{"formula": "K3CuMg2Si2O8", "sg": "Pca21", "xc": "r2SCAN+rVV10", "bulk modulus B_0 [GPa]": 64}
{"formula": "Al2C", "sg": "R-3m", "xc": "r2SCAN+D4", "volume per atom [Å³/atom]": 13.1}
{"formula": "NiAs2S4", "sg": "P21/c", "xc": "the Bethe-Salpeter equation (on r2SCAN's bands)", "E_b^BSE (lowest singlet exciton) [eV]": 0.257, "energy separation from S_1 to the first bright excitonic state [meV]": 181, "splitting between the lowest singlet and the first non-dark singlet [meV]": 82, "exciton singlet–triplet splitting [meV]": 441.3}
{"formula": "Zr(CN2)2", "sg": "Pbcn", "xc": "r2SCAN+rVV10", "total magnetic moment per atom [μ_B/atom]": 0.00}
{"formula": "BaCu2SiTe4", "sg": "I-42m", "xc": "r2SCAN+rVV10", "crystallographic density D_x [g/cm^3]": 5.68, "cohesive energy (E_coh) [eV per atom]": 3.69}
{"formula": "GeSi3", "sg": "I-42d", "xc": "DD-r2SCANH with spin-orbit coupling", "bandgap difference (lowest direct − fundamental, DD-r2SCANH) [eV]": 0.09}
{"formula": "MgTi3N4", "sg": "Pm-3m", "xc": "r²SCAN", "volume per atom [Å³/atom]": 9.5}
{"formula": "TaNbO4", "sg": "C2/m", "xc": "HSE", "computed minimum direct band gap [eV]": 1.14}
{"formula": "Mg12HfV4O18", "sg": "P2/m", "case": "temperature: 300", "xc": "r2SCAN+U", "remark": "without scattering by spins", "largest eigenvalue of κ_lat (r2SCAN+U, phonon BTE, T = 300 K) [W/mK]": 19.24, "κ_l,avg (300 K, isotopically pure, BTE, r²SCAN+U) [W/mK]": 14.04, "κ_L along a at 300 K (BTE, r2SCAN+U) [W/mK]": 13.55, "κ_lat,b (300 K, BTE, r²SCAN+U) [W/mK]": 19.24, "κ_L along c at 300 K (r2SCAN+U, phonon BTE) [W/mK]": 6.94}
{"formula": "WMoSe4", "sg": "P-6m2", "case": "carriers: electrons", "xc": "full matrix elements in PBEsol, on HSE06's bands", "electron mobility μ_e (full matrix elements) [cm² V⁻¹ s⁻¹]": 350}
{"formula": "TaP", "sg": "I41md", "case": "(110) facet", "xc": "r²SCAN", "WF [eV]": 3.95}
{"formula": "ZrMo2O8", "sg": "P-3m1", "xc": "HSE", "computed minimum direct band gap [eV]": 4.69}
{"formula": "BeAlF5", "sg": "C2/c", "xc": "r²SCAN", "volume per atom [Å³/atom]": 10.7}
{"formula": "HfIr3B", "sg": "Pm-3m", "xc": "r²SCAN", "total magnetic moment per atom [μ_B/atom]": 0.00}
{"formula": "LaAgTi2O6", "sg": "R32", "xc": "r²SCAN", "crystallographic density D_x [g/cm^3]": 6.25, "energy relative to competing phases [meV per atom]": 47, "cohesive energy (E_coh) [eV per atom]": 6.29}
{"formula": "Li2Ti3Pt2AuIn3", "sg": "I-4m2", "case": "(102) surface", "xc": "r²SCAN", "remark": "may be polar", "surface energy [J m-2]": 1.59}
{"formula": "MgHfN2", "sg": "R-3m", "case": "temperature: 300, carriers: holes, doping: 19", "xc": "AMSET in r2SCAN with spin-orbit coupling", "μ_h (AMSET, 300 K) [cm² V⁻¹ s⁻¹]": 96, "AMSET thermopower at 300 K for 10¹⁹ cm⁻³ hole doping [uV/K]": 275}
{"formula": "BaCuZn12", "sg": "Fm-3c", "xc": "r²SCAN", "bulk modulus B_0 [GPa]": 85}
{"formula": "Ge2SeS", "sg": "P21", "xc": "r2SCAN+rVV10", "crystallographic density D_x [g/cm^3]": 4.23, "cohesive energy (E_coh) [eV per atom]": 3.71, "N(E_F) [per eV per atom]": 0.042}
{"formula": "RuSi", "sg": "F-43m", "xc": "HSEsol", "computed minimum direct band gap [eV]": 0.59, "computed electronic band gap E_g with SOC included [eV]": 0.46, "crystallographic density D_x [g/cm^3]": 6.06, "energy relative to competing phases [meV per atom]": 1167, "experiment": "RuSi (P213): band gap = 0.31 eV (activated resistivity); RuSi (cubic): density = 8.246 g/cm³"}
{"formula": "Li3Pd2Tl4", "sg": "P-3m1", "case": "(0001) facet", "xc": "r²SCAN", "surface energy [J m-2]": 0.51}
{"formula": "BiMnSnO5", "sg": "Pbam", "case": "temperature: 300", "xc": "r2SCAN+U", "r2SCAN+U BTE 4ph share of heat-carrying phonon scattering at T = 300 K [%]": 18.1, "thermal-conductivity-weighted median phonon mean free path Λ_50 at 300 K (Boltzmann transport, r2SCAN with Hubbard U) [nm]": 9.2}
{"formula": "AgCuNiO4", "sg": "P2/m", "xc": "r²SCAN", "remark": "the magnetic order is undecided", "total magnetic moment per atom [μ_B/atom]": 0.01}
{"formula": "SrMn(CO3)2", "sg": "R-3", "xc": "r2SCAN+U", "computed bandgap [eV]": 4.39}